DFT results

At the PBE+D3(BJ) level, beta-Ge3N4 shows a volume of 13 Å³/atom.
At the PET-OMat-S (machine-learned potential) level, gallium-site mercury in Ga2AlAs3 (Imm2) (1-in-10 replacement) shows a substitution energy of 1.3 eV.
According to SCAN, Sr3As4 (Fdd2) has a computed smallest direct gap of 1.059 eV.
At the GGA-PBEsol level, a neutral zinc monovacancy (site 3 of 4) in CdZn2O3 (P3m1) (supercell of 36 atoms) shows a mean outward shift of the defect site's first shell of neighbours of 0.269 Å and a largest shift of a host atom of 0.302 Å.
At the GGA-PBEsol level, Ga substituting for Si (site 2 of 2) in alpha-Si3N4 (P31c) (1 in 12) (remark: doubtful: it includes the strain energy of another functional's geometry) shows a substitution energy of 3.6 eV.
At the GGA-PBE level, a neutral C interstitial in RuCuAl2 (P4/mmm) (32-atom cell) shows a density of states within about 0.4 eV of the Fermi level of 0.301 states/eV per atom.
At the TPSS level, the (110) surface of tetragonal SiS2 (I-42d) (9.5 Å film) shows an electron affinity of 4.2 eV.
According to GGA-PBEsol, a (10-10) film of AlN (about 8 Å thick, with In for the outermost Al) has an electron affinity of 4.3 eV.
At the LDA level, aluminum-site mercury (next to 4 P) in ordered AlP0.75As0.25 (Amm2) (-1.2% biaxial strain in the (001) plane, 1/16 doping) shows a computed widest gap near the Fermi level of 1.039 eV and a computed gap between filled and empty levels of 0.000 eV.
According to r²SCAN, a neutral Si vacancy in TiSiGe (P2/c) (24-atom cell) has a density of states within about 0.4 eV of the Fermi level of 0.476 states/eV per atom.
At the r²SCAN+rVV10 level, neutral antisite silicon on the germanium sublattice (site 3 of 4) in Ge4SiC (P3m1) (supercell of 24 atoms) shows a density of states within about 0.4 eV of the Fermi level of 0.091 states/eV per atom.
At the GGA-PBEsol level, SiGe2N4 (P2_1/m) shows a volume of 12 Å³/atom.
At the SevenNet-0 (machine-learned potential) level, a neutral hydrogen interstitial defect in fcc Ru (27-atom supercell, referenced to the pure elements) shows a formation energy of 1.0 eV.
According to GGA-PBEsol, Mg2SeS (P4/mmm) has an energy of mixing from MgS and MgSe in the Fm-3m structure of 23.63 meV/atom.
At the HSE level, a free-standing 2D crystal of orthorhombic GeSe (number of layers: 1) shows a computed smallest direct gap of 1.618 eV. When GeSe (Pnma) is measured, the smallest direct gap is 1.52 eV (nanostructure, 4 layers, diffuse reflectance).
At the HSE level, a neutral niobium monovacancy in LiNbO2 (P6_3/mmc) (supercell of 32 atoms) (remark: doubtful) shows a net spin moment of the cell of 0.001 μB and a largest spin moment on one atom of 0.001 μB.